First-principles data

compound  space group  case  functional  remark  result  measured
Fe3MnCo2Ni6  Pm  -  DFT-PBEsol  -  density 8.902 g/cm³; mean distance to the nearest neighbour 2.438 Å; lattice constant a 4.967 Å; lattice constant b 3.469 Å; lattice constant c 7.896 Å; β of the conventional cell 108.3 °  -
Ga3AlO6  Cmc21  -  DFT-HSE06  -  density 5.269 g/cm³; mean distance to the nearest neighbour 1.829 Å; lattice constant a 8.178 Å; lattice constant b 9.373 Å; lattice constant c 5.462 Å  -
Na₂CAs₂  I4/mmm, no. 139  -  DFT-PBEsol  -  density 2.225 g/cm³; mean distance to the nearest neighbour 2.261 Å; lattice constant a 5.910 Å; lattice constant c 8.882 Å; mean distance from the Na site to its 4 nearest neighbours 2.988 Å  -
CsLaTi₂O₆  P4/mmm, no. 123  -  DFT-r2SCAN  -  density 6.091 g/cm³; mean distance to the nearest neighbour 2.141 Å; lattice constant a 4.003 Å; lattice constant c 7.885 Å; mean distance from the Ti site to its 6 nearest neighbours 2.001 Å  -
Pt₂PN₃  P2₁, no. 4  -  DFT-r2SCAN  -  density 11.65 g/cm³; mean distance to the nearest neighbour 1.725 Å; lattice constant a 5.089 Å; lattice constant b 5.087 Å; lattice constant c 5.100 Å; β of the conventional cell 91.02 °  -
BaPtGe  P213  -3% biaxial strain in the (001) plane  DFT-r2SCAN  -  density 8.783 g/cm³; mean distance to the nearest neighbour 2.681 Å; shortest distance from Ge to its first shell of neighbours 2.426 Å; longest distance from Ge to its first shell of neighbours 2.431 Å; strain normal to the (001) plane 3.980 %  -
Hf₅CrMn₆  Immm, no. 71  -  DFT-r2SCAN  doubtful  density 10.17 g/cm³; mean distance to the nearest neighbour 2.665 Å; lattice constant a 4.575 Å; lattice constant b 6.656 Å; lattice constant c 13.66 Å; mean distance from the Hf site to its 8 nearest neighbours 2.885 Å  -
AuPbSeF  P4/nmm, no. 129  -  DFT-PBEsol  -  density 10.73 g/cm³; mean distance to the nearest neighbour 2.665 Å; lattice constant a 4.040 Å; lattice constant c 9.518 Å; mean distance from the Au site to its 8 nearest neighbours 2.826 Å  -
SnSc2Se2Te2  Imm2  -  DFT-r2SCAN  -  density 5.198 g/cm³; mean distance to the nearest neighbour 2.752 Å; lattice constant a 5.788 Å; lattice constant b 5.926 Å; lattice constant c 11.58 Å; mean distance from the Sc site to its first shell of neighbours 2.849 Å  -
YAg₂Ga₂  I4/mmm, no. 139  -  DFT-r2SCAN  -  density 7.550 g/cm³; mean distance to the nearest neighbour 2.645 Å; lattice constant a 4.266 Å; lattice constant c 10.73 Å; mean distance from the Ga site to its 5 nearest neighbours 2.559 Å  -
distrontium iridium tetroxide  P4/mmm, no. 123  -  DFT-r2SCAN  -  density 6.213 g/cm³; mean distance to the nearest neighbour 2.130 Å; lattice constant a 5.831 Å; lattice constant c 3.391 Å; mean distance from the Sr site to its 8 nearest neighbours 2.673 Å  -
CI3F  Pnma  -  r2SCAN+D3(BJ)  -  density 4.271 g/cm³; mean distance to the nearest neighbour 1.843 Å; lattice constant a 8.850 Å; lattice constant b 10.55 Å; lattice constant c 6.855 Å; mean distance from the I site to its first shell of neighbours 2.172 Å  -
kesterite copper zinc silicon sulfide  I4̄, no. 82  -  DFT-r2SCAN  -  density 4.043 g/cm³; mean distance to the nearest neighbour 2.208 Å; lattice constant a 5.262 Å; lattice constant c 10.35 Å; mean distance from the Si site to its 4 nearest neighbours 2.148 Å  Cu2ZnSiS4 (orthorhombic wurtz-stannite, Pmn21): density 3.94 g/cm³ (observed)
La3AgO6  P2/m  -  DFT-r2SCAN  -  density 6.670 g/cm³; mean distance to the nearest neighbour 2.182 Å; lattice constant a 3.973 Å; lattice constant b 5.751 Å; lattice constant c 6.974 Å; β of the conventional cell 104.2 °  -
Rb₂LiNF₆  Fm3̄m, no. 225  -  DFT-HSE06  -  density 3.842 g/cm³; mean distance to the nearest neighbour 2.068 Å; lattice constant a 8.087 Å; mean distance from the Li site to its 6 nearest neighbours 2.226 Å  -
Co₄PdCu  P6̄, no. 174  -  DFT-PBEsol  -  density 9.915 g/cm³; mean distance to the nearest neighbour 2.490 Å; lattice constant a 4.372 Å; lattice constant c 4.105 Å; mean distance from the Pd site to its 12 nearest neighbours 2.537 Å  -
Fe₅S₆  P3̄1c, no. 163  -  DFT-PBEsol  -  density 5.625 g/cm³; mean distance to the nearest neighbour 2.211 Å; lattice constant a 5.711 Å; lattice constant c 9.858 Å; mean distance from the Fe site to its 6 nearest neighbours 2.265 Å  -
hafnium diselenide  R3̄m, no. 166  -  HSE06+D3  -  density 7.111 g/cm³; mean distance to the nearest neighbour 2.660 Å; lattice constant a 3.741 Å; lattice constant c 19.45 Å; mean distance from the Hf site to its 6 nearest neighbours 2.660 Å  HfSe2 (P-3m1): density 7.46 g/cm³
Rh3Pt2Ni  C2/m  -  DFT-r2SCAN  -  density 15.07 g/cm³; mean distance to the nearest neighbour 2.646 Å; lattice constant a 11.71 Å; lattice constant b 2.710 Å; lattice constant c 5.397 Å; β of the conventional cell 102.7 °  -
YPb₃  Pm3̄m, no. 221  -  DFT-r2SCAN  -  density 10.29 g/cm³; mean distance to the nearest neighbour 3.436 Å; lattice constant a 4.859 Å; mean distance from the Y site to its 12 nearest neighbours 3.436 Å  a = 4.823 Å (diffraction)
MnGaNO  Pca2₁, no. 29  -  DFT-r2SCAN  not the ground state  density 5.184 g/cm³; mean distance to the nearest neighbour 1.964 Å; lattice constant a 5.683 Å; lattice constant b 6.607 Å; lattice constant c 5.278 Å; mean distance from the Mn site to its 4 nearest neighbours 2.084 Å  -
La2BiAsO4Te2  Amm2  -  DFT-PBEsol  -  density 7.415 g/cm³; mean distance to the nearest neighbour 2.393 Å; lattice constant a 5.596 Å; lattice constant b 5.597 Å; lattice constant c 12.60 Å; mean distance from the As site to its 4 nearest neighbours 2.013 Å  -
CoFe₇B₄  Amm2, no. 38  -  DFT-PBEsol  -  density 7.954 g/cm³; mean distance to the nearest neighbour 2.102 Å; lattice constant a 7.026 Å; lattice constant b 4.153 Å; lattice constant c 7.056 Å; mean distance from the Fe site to its 15 nearest neighbours 2.450 Å  -
Sr₄AuCd₃  Pmm2, no. 25  -  DFT-r2SCAN  -  density 5.420 g/cm³; mean distance to the nearest neighbour 3.168 Å; lattice constant a 4.548 Å; lattice constant b 4.885 Å; lattice constant c 12.20 Å; mean distance from the Cd site to its 2 nearest neighbours 2.956 Å  -
C₆N₆Se₃  P2₁/m, no. 11  -  rVV10  -  density 2.706 g/cm³; mean distance to the nearest neighbour 1.407 Å; lattice constant a 7.586 Å; lattice constant b 6.247 Å; lattice constant c 10.36 Å; β of the conventional cell 100.7 °  -
BaSrLi2S2F2  P4mm  -  DFT-PBEsol  -  density 3.882 g/cm³; mean distance to the nearest neighbour 2.466 Å; lattice constant a 4.045 Å; lattice constant c 8.912 Å; mean distance from the Li site to its 4 nearest neighbours 2.450 Å  -
ScInPbI₆  P312, no. 149  -  DFT-PBEsol  -  density 4.994 g/cm³; mean distance to the nearest neighbour 2.966 Å; lattice constant a 7.793 Å; lattice constant c 7.134 Å; mean distance from the I site to its 3 nearest neighbours 3.144 Å  -
Na₂CdSiS₄  I4̄2m, no. 121  -  DFT-PBEsol  -  density 2.729 g/cm³; mean distance to the nearest neighbour 2.332 Å; lattice constant a 5.469 Å; lattice constant c 12.81 Å; mean distance from the Na site to its 4 nearest neighbours 2.710 Å  -
C₆H₂₈N₆S₆Ge₂  P1̄, no. 2  -  DFT-PBEsol  -  density 1.734 g/cm³; mean distance to the nearest neighbour 1.265 Å; lattice constant a 8.669 Å; lattice constant b 10.50 Å; lattice constant c 11.97 Å; mean distance from the Ge site to its 4 nearest neighbours 2.233 Å  -
Co₄Au₅In  P4/mmm, no. 123  -  DFT-PBEsol  -  density 14.90 g/cm³; mean distance to the nearest neighbour 2.670 Å; lattice constant a 2.894 Å; lattice constant c 17.77 Å; mean distance from the Au site to its 12 nearest neighbours 2.774 Å  -
ordered Mo₀.₂₅W₀.₇₅S₁.₇₅Te₀.₂₅  P3m1, no. 156  -  r2SCAN+D3(BJ)  -  density 7.379 g/cm³; mean distance to the nearest neighbour 2.434 Å; lattice constant a 3.210 Å; lattice constant c 25.20 Å; mean distance from the Mo site to its 6 nearest neighbours 2.410 Å  -
Ga2AlN2P  Imm2  -  DFT-r2SCAN  -  density 4.521 g/cm³; mean distance to the nearest neighbour 2.025 Å; lattice constant a 3.402 Å; lattice constant b 3.423 Å; lattice constant c 14.22 Å; mean distance from the P site to its 4 nearest neighbours 2.266 Å  -